First-principles data

At the r²SCAN level, RbBaCu2Te4 [P4mm] shows a volume of 30.5 Å³/atom.
At the HSE level, MgH2 [I41/amd] shows a volume of 11.2 Å³/atom. In the lab, MgH2 (P42/mnm) shows a volume of 10.27 Å³/atom (diffraction).
At the GGA-PBE level, antimony trioxide (Sb₂O₃) [F4̄3m, #216] shows a volume of 15.4 Å³/atom. Measurements on Sb2O3 (Fd-3m) find a volume of 17.17 Å³/atom (diffraction).
According to r²SCAN+rVV10, Ca2BrCl3 [Pmn21] has a volume of 23.4 Å³/atom.